| Compound | Symmetry | Case | Functional | Remark | Result | experiment |
|---|---|---|---|---|---|---|
| Hg4SeS2Te | Pm | - | PBEsol | - | mean atomic volume 28 Å^3/atom | - |
| CO2 | Pnma | at 3 GPa | rVV10 | - | lowest optical-branch frequency at the BZ center (negative for an imaginary mode) 60.85 cm-1 | - |
| V2O5 (vanadium pentoxide) | P-1 | at 6 gigapascals | HSE06 | - | mean atomic volume 12 Å^3/atom | V2O5 (Pmmn) at ambient pressure: volume 12.91 Å³/atom (diffraction) |
| CaLaGa4 | Imm2 | - | vdW-DF-C09 | - | formation enthalpy -0.6 eV atom⁻¹ | - |
| ordered Cs0.5RbK0.5S | P-4m2 | +3.6% strain applied along the [100] axis | PBEsol | - | static relative permittivity 7 | - |
| NaLaOsH6 | F-43m | - | PBEsol | - | mean atomic volume 11 Å^3/atom | - |
| ordered AlSBr0.25Cl0.25I0.5 | P1 | - | SG4 | - | average electronic part of the relative permittivity 3.891; n∞ (orientational average) 1.973 | - |
| ordered Hf0.75Ti0.25C | Pm-3m | - | LDA (VWN) | - | electronic density of states near the Fermi level (within about 0.2 eV) 0.139 states/eV per atom | - |
| GaSb (gallium antimonide) | - | - | vdW-DF-C09 | - | formation enthalpy -0.1 eV atom⁻¹ | formation enthalpy -43.9 kJ/mol, or -0.227 eV/atom (zincblende, 300 K) |
| LaTaO4 | P2/c | - | PET-OMAD-S (machine-learned potential) | without LO-TO splitting | ω_max(Γ) 756 cm-1 | LaTaO4 (P21/c): highest zone-centre phonon 832 cm⁻¹ (polycrystal, 97.5% dense, infrared reflectivity fit) |
| zinc-blende Si0.5Ge0.5 | - | - | r2SCANh | - | calculated minimum direct energy gap 2.771 eV | - |
| NaSrSeCl | R3m | - | PBEsol | - | n∞ (orientational average) 1.952; birefringence n∥ − n⊥ relative to the optic axis -0.111 | - |